DFT results

Q: What does r2SCAN+rVV10 give for 1T-Sc2CCl2 in P-3m1?
A: The mass density is 3.18 g cm⁻³, the E_hull (compound itself excluded from the hull) is -59 meV per atom and the cohesive energy per atom is 5.63 eV per atom.

Q: What does r2SCAN+U give for the nickel oxide Ni2O3 in Cc, #9?
A: The largest site-resolved magnetic moment is 1.57 μ_B, the μ_0M_s is 0.50 T and the energy of the lowest non-ferromagnetic order relative to the ferromagnetic state is 12 meV per magnetic atom.

Task: estimate the DFT-r2SCAN result for LiLaSiO4 in Cc.
Answer: calculated direct gap E_g^dir 5.62 eV

Q: What does r2SCAN+rVV10 give for As1 Cu1 Hg2 Se4 in Cmc2_1, #36?
A: The V/N is 25.1 Å³/atom.

Q: What does r2SCAN+U give for Mn11O16 in P2?
A: The mass density is 4.67 g cm⁻³.

Task: estimate the DFT-PBE result for the copper indium bromide CuInBr4 in I-4, #82.
Answer: E_hull (compound itself excluded from the hull) -12 meV per atom

Task: estimate the DFT-r2SCAN result for Bi2O3 in Pmc21 (no spin).
Answer: V/N 16.0 Å³/atom
In experiments on Bi2O3 (P-421c), the volume is 16.91 Å³/atom (diffraction).

Task: estimate the DFT-r2SCAN result for intermetallic ThCoAl in P-62m, #189.
Answer: V/N 18.8 Å³/atom

Q: What does DFT-r2SCAN give for As4 Cu1 Ga1 Si2 in Pmn2_1, #31 (treated as non-magnetic)?
A: The formation energy from the elements is -0.18 eV per atom.

Q: What does HSEsol give for Mg1 Po1 in P6_3mc, #186?
A: The calculated E_gap is 1.80 eV.

Task: estimate the r2SCAN+rVV10 result for the lead chloride PbCl2 in P3, #143.
Answer: mass density 5.64 g cm⁻³, E_hull (compound itself excluded from the hull) 53 meV per atom and cohesive energy per atom 3.32 eV per atom
Measurements on PbCl2 (Pnma) find a cohesive energy of 2.7 eV per atom. Measurements on PbCl2 (orthorhombic, Pnma) find a density of 5.9 g/cm³ (298 K).

Task: estimate the DFT-r2SCAN result for MgIrO3 in R-3.
Answer: V/N 10.6 Å³/atom

Task: estimate the DFT-r2SCAN result for the thorium manganese cobalt phosphide ThMnCoP2 in I4/mmm, #139.
Answer: largest site-resolved magnetic moment 3.66 μ_B, μ_0M_s 0.00 T, magnitude of the spin polarisation P at the Fermi energy 0.0 % and energy of the lowest non-ferromagnetic order relative to the ferromagnetic state -77 meV per magnetic atom

Q: What does DFT-r2SCAN give for Cs6AuO2Br in P-6m2?
A: The mass density is 4.86 g cm⁻³, the E_hull (compound itself excluded from the hull) is 0 meV per atom and the cohesive energy per atom is 2.64 eV per atom.

Q: What does r2SCAN+U give for the cesium iron fluoride CsFeF4 in I-42m, #121 (remark: the magnetic order is undecided)?
A: The largest site-resolved magnetic moment is 3.85 μ_B, the μ_0M_s is 0.41 T and the energy of the lowest non-ferromagnetic order relative to the ferromagnetic state is 0.2 meV per magnetic atom.

Q: What does DFT-r2SCAN give for the rubidium osmium oxide Rb2OsO4 in P-62m, #189?
A: The total magnetic moment per atom is 0.00 μB/atom.

Task: estimate the r2SCAN+rVV10 result for the yttrium titanium chloride YTi6Cl16 in Pnnm, #58 (remark: the magnetic order is undecided).
Answer: total magnetic moment per atom 0.04 μB/atom

Task: estimate the G0W0 from HSE06 result for Cl2 Ni1 O8 in R-3, #148.
Answer: G0W0/HSE06 lowest spin-allowed direct bandgap 7.65 eV, CBM exchange splitting (G0W0, HSE06 starting point) 1.77 eV, E_g (G0W0/HSE06) 7.60 eV and VBM spin splitting (G0W0, HSE06 starting point) 0.04 eV

Task: estimate the DFT-r2SCAN result for intermetallic La2Hg3Ga in P6/mmm, #191.
Answer: total magnetic moment per atom 0.07 μB/atom

Task: estimate the r2SCAN+rVV10 result for Cr1 O7 P2 in P2_1, #4.
Answer: energy of the lowest non-ferromagnetic order relative to the ferromagnetic state 6 meV per magnetic atom

Task: estimate the DFT-r2SCAN result for the beryllium molybdenum nitride Be3MoN3 in P6_3/mmc, #194.
Answer: formation energy from the elements -0.92 eV per atom

Task: estimate the DFT-HSE06 result for the sodium beryllium tin sulfide Na2BeSnS4 in I-4, #82.
Answer: calculated E_gap 3.45 eV

Q: What does r2SCAN+U give for CoPd2Cl6 in P-31m?
A: The V/N is 22.8 Å³/atom.

Task: estimate the DFT-r2SCAN result for intermetallic LaAuAl in Cmc2_1, #36.
Answer: formation energy from the elements -0.81 eV per atom

Task: estimate the DFT-r2SCAN result for the rubidium yttrium fluoride RbY2F7 in Cmmm, #65.
Answer: mass density 3.82 g cm⁻³, E_hull (compound itself excluded from the hull) 25 meV per atom and cohesive energy per atom 5.70 eV per atom

Q: What does DFT-r2SCAN give for Cu10 S13 Te4 in I-42m, #121?
A: The O2 uptake by weight in the first reaction step is 14.3 %.

Q: What does r2SCAN+U give for CoMnF8 in Imm2?
A: The formation energy from the elements is -2.04 eV per atom.

Task: estimate the DFT-r2SCAN result for the hafnium titanium boride HfTiB4 in P6/mmm, #191.
Answer: formation energy from the elements -1.08 eV per atom

Task: estimate the r2SCAN+rVV10 result for the mercury gold sulfide HgAu2S2 in Ibam, #72.
Answer: mass density 9.13 g cm⁻³ and cohesive energy per atom 3.03 eV per atom

Q: What does DFT-PBE give for MnNi2Cu in P4/mmm?
A: The formation energy from the elements is -0.05 eV per atom.

Task: estimate the DFT-r2SCAN result for LaB2N3 in P21.
Answer: mass density 4.54 g cm⁻³ and cohesive energy per atom 6.54 eV per atom

Task: estimate the DFT-PBE result for SrRu2O6 in P-31m.
Answer: mass density 5.06 g cm⁻³, E_hull (compound itself excluded from the hull) -61 meV per atom and cohesive energy per atom 5.24 eV per atom